Simulation summary

Crystal & Symmetry & System & experimental value & Method & Remark & Result \\
\hline
tetragonal RhSr2O4 & I41/acd & dilute solid solution of palladium & - & r2SCAN & it replaces Rh & enthalpy of solution at saturation 0.45 eV; volume change 1.0 Å³ per solute atom \\
orthorhombic Pd3Ta2Se8 & Pbam & titanium at the tantalum position, in the growth that favours it most & - & r²SCAN with HSE06 band edges & - & defect formation energy at the valence band maximum (q = 0) 0.79 eV; defect formation energy at the valence band maximum (q = -1) 0.90 eV \\
(110)-oriented double perovskite LuBa2SbO6 surface & - & outermost layer 2 O, subsurface Ba2LuSbO2 & - & r2SCAN & - & energy of occupied surface states above the valence band maximum 0.67 eV; depth of empty surface states below the conduction band minimum 1.12 eV; mean of the two principal surface stresses (tension positive) -0.2 N/m \\
(100)-oriented orthorhombic Al2NiTb surface & Cmcm & outermost layer Al2NiTb, subsurface Al2NiTb & - & r2SCAN & - & E_vac − E_F 4.17 eV \\
(110)-oriented monoclinic Y5Gd11O24 surface & C2 & outermost layer GdO2, subsurface Y2O2, GdO2, GdO3, 2 Gd and GdO3, from the bulk band edges & - & HSE06 & - & valence band maximum below the vacuum level 5.82 eV \\
HoCuPb & P63mc & (10-10) surface, ending in CuPb over 2 Ho & - & r2SCAN & - & specific surface energy 1.43 J m-2 \\
V0.5In1.5O3 & R-3c & random alloy & - & r²SCAN+U & - & E_mix 33.2 meV/atom; interaction parameter Ω 0.443 eV per shared site; net spin magnetic moment per atom 0.00 Bohr magnetons per atom; calculated density 6.74 g/cm^3; deviation from Vegard's law, (V − V_Vegard)/V_Vegard 0.4 % \\
sudburyite (PdSb) & - & (10-11) surface plane, outermost layer half a layer of Pd, subsurface Sb & - & r2SCAN & - & E_vac − E_F 4.71 eV \\
(100)-oriented cubic NiLaSb surface & F-43m & outermost layer half a layer of Ni, subsurface LaSb, from the bulk band edges & - & r2SCAN & - & valence band maximum below the vacuum level 3.64 eV \\
CaFeO3 & P21/c & (010) surface, ending in 2 O over Ca & - & r2SCAN & - & E_vac − E_F 5.80 eV \\
Al2ZnO4 spinel & - & aluminum vacancy & - & r²SCAN with HSE06 band edges & - & PL FWHM (300 K, electron capture, initial charge -2) 0.70 eV \\
alpha-Al2O3 & R-3c & P on O's site & - & r²SCAN with HSE06 band edges & further charges may be stable & number of unpaired electrons in the +3 charge state 0.00; number of unpaired electrons in the +1 charge state 0.00; number of unpaired electrons in the 0 charge state 1; number of unpaired electrons in the -1 charge state 0.00 \\
zircon (ZrSiO4) & - & aluminum at the silicon position next to nitrogen at the oxygen position & - & HSE06 & Al_Si–N_O(+6) has rearranged away from the named sites; Al_Si–N_O(+6) may not be converged & metastable transition level ε(+5/+6) measured from the VBM 1.58 eV; metastable transition level ε(+5/+6) measured down from the CBM 4.87 eV \\
hexagonal CuLi2P & P63/mmc & - & volume = 13.67 Å³/atom (150 K, diffraction) & r2SCAN & - & atomic volume 13.4 A^3/atom \\
(011)-oriented orthorhombic NiW2B2 surface & Immm & outermost layer half a layer of Ni, subsurface WB & - & r2SCAN & - & vertical relaxation of surface nickel (negative towards the centre of the slab) -0.09 Å \\
Ba2Mg2P3 & C2/m & (100) surface, ending in Ba over P, from the bulk band edges & - & r²SCAN+rVV10 & - & valence band maximum below the vacuum level 1.91 eV \\
palmierite (K2PbS2O8) & - & barium at the potassium position & - & r²SCAN with HSE06 band edges & further charges may be stable & emission FWHM at room temperature for hole capture in charge state 0 0.73 eV \\
RhGeTe3 & R-3 & Rh vacancy & - & r²SCAN+rVV10 with HSE06 band edges & further charges may be stable & number of unpaired electrons in the -1 charge state 0.00; number of unpaired electrons in the -2 charge state 1 \\
CuAu-I ordered In0.5Ga0.5As & - & tellurium at the arsenic position next to an indium vacancy, an ordered alloy & - & HSE06 & v_In can rearrange into a lower defect & binding energy E_b (Te_As^+1 + V_In^-1 -> (Te_As-V_In)^0, positive means attraction) 0.85 eV; binding energy E_b (Te_As^+1 + V_In^-2 -> (Te_As-V_In)^-1, positive means attraction) 1.10 eV; binding energy E_b (Te_As^+1 + V_In^-2 + e⁻ -> (Te_As-V_In)^-2, positive means attraction) 1.28 eV \\
KScO2 & R-3m & K vacancy & - & r²SCAN with HSE06 band edges & further charges may be stable & acceptor ionization energy (−1/0) 0.80 eV; transition level ε(−1/0) measured down from the CBM 4.57 eV \\
(010)-oriented monoclinic Ta2K3AsS11 surface & Cc & outermost layer half a layer of K, subsurface S, half a layer of K and S & - & r2SCAN & - & mean of the two principal surface stresses (tension positive) 0.0 N/m \\
CuMoO4-III & P-1 & (101) surface, ending in O over O & - & r2SCAN & - & local magnetic moment of the topmost Cu atoms 0.61 μ_B \\
beta-Ga2O3 & C2/m & carbon at the oxygen position next to tin at the gallium position & - & PBE0 & C_O–Sn_Ga(+5) may not be converged & binding energy E_b (C_O^+4 + Sn_Ga^+1 -> (C_O-Sn_Ga)^+5, positive means attraction) -0.99 eV \\
3C-SiC & F-43m & carbon-on-silicon antisite next to nitrogen at the carbon position & - & r2SCAN & - & binding energy E_b (C_Si^0 + N_C^+1 -> (C_Si-N_C)^+1, positive means attraction) 0.17 eV \\